DFT results

PBEsol run on tetragonal Mn2GeAl in No. 123 finished: volume per atom = 12 Å3/atom
r2SCAN run on Ca2RhZnO6 in C2/m finished: volume per atom = 12 Å3/atom
r2SCAN run on cubic barium bismuthate (BaBiO3) in No. 221, pressure: 4 GPa finished: volume per atom = 16 Å3/atom [experimental value: BaBiO3 (C2/m) at ambient pressure: volume 16.42 Å³/atom (diffraction)]
MACE-MPA-0+D3(BJ) (machine-learned potential) run on LaFCl2 in R3m, at 8 GPa finished: volume per atom = 20 Å3/atom
PBEsol run on tetragonal CdZn4O5 in No. 139 finished: volume per atom = 11 Å3/atom
HSE03 run on rhombohedral YFe2NiGa4 in No. 166 finished: volume per atom = 16 Å3/atom
rVV10 run on triclinic C14H16N2O6 in No. 2, pressure: 4 GPa (remark: doubtful: the cell isn't fully relaxed) finished: volume per atom = 7 Å3/atom [experimental value: C14H16N2O6 (P-1) at ambient pressure: volume 9.51 Å³/atom (298 K, diffraction)]
r2SCAN run on rhombohedral AgIn2F7 in No. 166, uniaxial strain ∥ [0001]: -1.5% finished: volume per atom = 13 Å3/atom
PET-OMat-S (machine-learned potential) run on orthorhombic SrPtAs2 in No. 63 finished: volume per atom = 22 Å3/atom
PBEsol run on PuB2C in R-3m, +3% biaxial strain in the (10-10) plane finished: volume per atom = 11 Å3/atom
MACE-MPA-0 (machine-learned potential) run on rhombohedral MgIrZn2O6 in No. 146, pressure: 15 GPa finished: volume per atom = 10 Å3/atom
HSE06 run on AlB2-type ZrB2 in P6/mmm, -2% uniaxial strain along [0001] finished: volume per atom = 10 Å3/atom [experimental value: unstrained ZrB2 (P6/mmm): volume 10.18 Å³/atom (diffraction)]
MS-B86bl run on 3C-silver, ε_biax = +1.5% in the (110) plane finished: volume per atom = 17 Å3/atom [experimental value: unstrained Ag (Fm-3m): volume 17.05 Å³/atom (293 K, diffraction)]
PBEsol run on monoclinic CsVAs2O7 in No. 5 finished: volume per atom = 19 Å3/atom
LDA+U run on CuBiO2 in P63/mmc finished: volume per atom = 17 Å3/atom
LDA run on PuTl3 in Pm-3m finished: volume per atom = 25 Å3/atom
MACE-MPA-0 (machine-learned potential) run on orthorhombic Mg2Pb3S3Se2 in No. 44, pressure: 8 GPa finished: volume per atom = 22 Å3/atom
rev-vdW-DF2 run on SeOCl2 in P21/m (remark: doubtful: two programs disagree under rev-vdW-DF2) finished: volume per atom = 24 Å3/atom
HSE06 run on SrCuSi in P63/mmc finished: volume per atom = 23 Å3/atom
PET-OMAD-S+D3(BJ) (machine-learned potential) run on tetragonal CsCdCl2Br in No. 123 finished: volume per atom = 29 Å3/atom
PET-MAD-S 1.6 (machine-learned potential) run on Ca3Sn2O7 in I4/mmm finished: volume per atom = 13 Å3/atom
LDA run on cubic barium stannate (BaSnO3) in No. 221, pressure: 12 GPa finished: volume per atom = 13 Å3/atom [experimental value: BaSnO3 (Pm-3m) at ambient pressure: volume 13.87 Å³/atom (diffraction)]
PBEsol run on bcc chromium finished: volume per atom = 11 Å3/atom [experimental value: volume 11.99 Å³/atom (diffraction)]
PBEsol run on trigonal Ti5Ru7 in No. 164 finished: volume per atom = 15 Å3/atom